Simulation summary

| formula | space group | case | experiment | method | remark | result |
|---|---|---|---|---|---|---|
| CaCl2-type CaBr2 | Pnnm | - | volume = 32.74 Å³/atom (diffraction) | MACE-MPA-0 (a learned potential that was trained on PBE), at its own relaxed structure and not DFT's | in space group P4_2/mnm | volume 34.6 Å³ per atom |
| titanium oxybromide | Pmmn | - | - | BLYP | it relaxed far from the starting structure | spin moment of Ti 0.63 μB |
| LaAl | Cmcm | - | - | optB88-vdW | - | lattice constant a 9.468 Å; lattice constant b 7.756 Å; lattice constant c 5.762 Å |
| Co3YB2 | P6/mmm | - | a = 5.033 Å (298 K) | B3LYP | - | lattice constant a 5.112 Å; lattice constant c 2.957 Å |
| zircon-type LuPO4 | I41/amd | - | - | r2SCAN | - | cohesive energy 6.44 eV per atom |
| Cs2ZnGe3S8 | P21/c | on the r2SCAN+rVV10 structure | - | TASK | it relaxed far from the starting structure | computed least direct gap 3.15 eV |
| Cr3Ir | Pm-3n | - | - | PBE | - | formation energy -0.07 eV per atom |
| Cu2CeSi2 | I4/mmm | - | - | BLYP | in its own antiferromagnetic order | magnetic moment 0.00 μB per atom |
| monoclinic boron sulfide | - | - | volume = 20.04 Å³/atom (diffraction) | optB86b-vdW | - | volume 19.5 Å³ per atom |
| C16 copper dialuminide | - | - | - | r2SCAN | - | cohesive energy 3.85 eV per atom |
| gray arsenic | - | - | C33 = 58.7 GPa (single crystal, ultrasonic pulse echo), C44 = 22.5 GPa (single crystal, ultrasonic pulse echo), C66 = 50 GPa (single crystal, ultrasonic pulse echo) | vdW-DF-cx | - | elastic constant C33 54.0 GPa; elastic constant C44 50.9 GPa; elastic constant C66 50.8 GPa |
| Ce3Ga3Ge2O10S3 | P-62c | - | - | HSE06+D3 | - | spin moment of Ce 0.94 μB |
| CrBr3 | R-3 | - | - | HSE06 | - | highest phonon at Γ with LO-TO splitting 318 cm⁻¹ |
| molybdenum pentafluoride | C2/m | - | - | r²SCANh | - | spin moment of Mo 0.48 μB |
| orthorhombic silver sulfate | - | - | a = 5.82 Å (oF56, on the paper's own axes) | optB86b-vdW | - | lattice constant a 5.541 Å; lattice constant b 11.119 Å; lattice constant c 12.514 Å |
| calcite-type magnesium carbonate | - | - | shear modulus = 68 GPa (magnesite, single crystal, 298 K, isotropic average), Young's modulus = 169.7 GPa (magnesite), Poisson's ratio = 0.251 (calcite type, 298 K, Hill average of single-crystal stiffnesses, ultrasonic pulse), C11 = 259 GPa (magnesite), C12 = 76 GPa (Brillouin scattering), C13 = 58.8 GPa (ultrasonic) | LDA | - | isotropic shear modulus 73.0 GPa; isotropic Young's modulus 183 GPa; isotropic Poisson's ratio 0.257; elastic constant C11 280 GPa; elastic constant C12 83.9 GPa; elastic constant C13 69.8 GPa |
| gadolinium hexaboride | Pm-3m | - | ordered moment = 6.9 μB (for Gd, by neutron diffraction) | BLYP | - | spin moment of Gd 6.73 μB |
| half-Heusler BiPdLa | - | - | - | HSEsol | - | bulk modulus 84 GPa |
| rock-salt RbF | Fm-3m | - | zone-centre TO phonon = 154 cm⁻¹ (table mostly at 300 K) | r²SCAN+D3 | - | TO phonon at Γ 165 cm⁻¹ |
| cubic Laves phase Fe2Zr | - | - | net moment = 1.15 μB/atom (at 4.2 K, from the saturation magnetisation, on a single crystal) | optB88-vdW | - | magnetic moment 1.00 μB per atom |
| K2CeP2O8 | I4_1/amd | - | volume = 15.86 Å³/atom (diffraction) | vdW-DF3-opt2 | - | volume 16.1 Å³ per atom |
| diamond cubic Si | Fd-3m | - | highest zone-centre phonon = 520 cm⁻¹ (Raman scattering) | PBEsol | without LO-TO splitting | highest zone-center phonon 509 cm⁻¹ |
| EuVO4 | I41/amd | - | - | r²SCAN+D4 | - | spin moment of Eu 5.93 μB |
| A15 SnV3 | - | - | - | B3LYP | in its own antiferromagnetic order | magnetic moment 0.00 μB per atom |
| CsGeB3O7 | Pna2_1 | structure relaxed at the r²SCAN level | band gap = 5.76 eV | PBE0 | - | computed least direct gap 7.48 eV |
| antimonselite (antimony selenide) | - | - | volume = 26.92 Å³/atom (diffraction) | vdW-DF3-opt2 | - | volume 27.3 Å³ per atom |
| ferric selenite | P6_3/m | - | - | PBE0 | - | spin moment of Fe 3.99 μB |
| LaOs2 | P63/mmc | - | a = 5.419, c = 9.083 Å (MgZn2 type (C14)) | r2SCAN | - | lattice constant a 5.341 Å; lattice constant c 9.314 Å |
| perovskite potassium nickel trifluoride | Pm-3m | - | a = 4.01 Å | vdW-DF3-opt2 | - | lattice constant a 4.000 Å |
| cristobalite-type BPO4 | I-4 | on the r2SCAN structure | - | HSE06 | - | computed band gap 9.51 eV |
| LiLuF4 | I41/a | - | - | vdW-DF-cx | - | isotropic shear modulus 33.0 GPa; isotropic Young's modulus 87.8 GPa; isotropic Poisson's ratio 0.330; elastic constant C11 129 GPa; elastic constant C12 53.4 GPa; elastic constant C13 62.1 GPa |
| RhLa | Cmcm | - | formation enthalpy = -113 kJ/mol, or -0.584 eV/atom (298 K, high temperature calorimetry) | PBE0 | - | formation energy -0.91 eV per atom |